SnRuMn₂ (F4̄3m), parallel (FM) spin order | WC | volume 15.1 Å³ per atom
WTaN₂ (P6̄m2) | r2SCAN | volume 10.5 Å³ per atom
HgMg₅S₄Se₂ (P3m1), biaxially strained by -1.5% in the (112̄0) plane | r2SCAN | volume 24.0 Å³ per atom
CrRuP (Pnma), +1.6% biaxial strain in the (001) plane | SevenNet-l3i5 (machine-learned potential) | volume 13.3 Å³ per atom
Pd2AuCuSn4 (P-3m1) | PBEsol | volume 19.9 Å³ per atom
FeYbO₃ orthoferrite | MACE-MPA-0 (machine-learned potential) | volume 10.9 Å³ per atom [experiment: volume = 11.01 Å³/atom (diffraction)]
θ-CuAl₂ (I4/mcm) | PET-OMAD-S (machine-learned potential) | volume 14.5 Å³ per atom [experiment: volume = 14.96 Å³/atom (diffraction)]
C₁₂H₄F₄Cl₂O₂ (P1̄), under 3 GPa | rVV10 | volume 10.6 Å³ per atom
Nb7Mo (I4/mmm) | HSEsol | volume 17.1 Å³ per atom
C10H6Cl2N2O4 (P-1), +2% biaxial strain in the (001) plane | rVV10 | volume 11.8 Å³ per atom [experiment: unstrained C10H6Cl2N2O4 (P-1): volume = 12.31 Å³/atom (275 K, diffraction)]
MoHf₂Se₂Te₄ (P3m1) | r²SCAN+rVV10 | volume 27.9 Å³ per atom
NbMnCdZnO₆ (P1), alternating spin-up and spin-down (010) planes | r2SCAN | volume 11.3 Å³ per atom
Y2InGa2N5 (I4mm) | PBEsol | volume 12.3 Å³ per atom
Bi₂GaIn (P3m1) | SCAN | volume 34.9 Å³ per atom
CdSc2O4 (Fd-3m), at 4 GPa | HSE06 | volume 12.8 Å³ per atom
β-NaFeO2-type MgSiN₂, +0.8% axial strain in the [001] direction | PET-OMat-S (machine-learned potential) | volume 10.9 Å³ per atom
Cr₂HgO₄ (I4₁/amd), biaxially strained by -1% in the (100) plane | PBEsol | volume 11.4 Å³ per atom [experiment: unstrained Cr2HgO4 (Fd-3m): volume = 11.53 Å³/atom (293 K, diffraction)]
ZnMgSe₂ (P4/mmm) | SCAN | volume 19.5 Å³ per atom
C₁₀H₆As₄O₄ (Fmmm) | HSE06+D3(BJ) | volume 14.5 Å³ per atom
InCuPd₂ (P4/mmm) | r2SCAN | volume 15.3 Å³ per atom
Ag2CoAl3 (P3m1) | PBEsol | volume 15.0 Å³ per atom
B₂Al₂NP₃ (P3m1), +1% axial strain in the [112̄0] direction | r2SCAN | volume 13.6 Å³ per atom
Sr₄Te₃ (R3̄m), -2.4% axial strain in the [11̄00] direction | HSE12 | volume 40.7 Å³ per atom
Al₂Fe₂Y (I4/mmm), spin polarization neglected | HSE06 | volume 15.9 Å³ per atom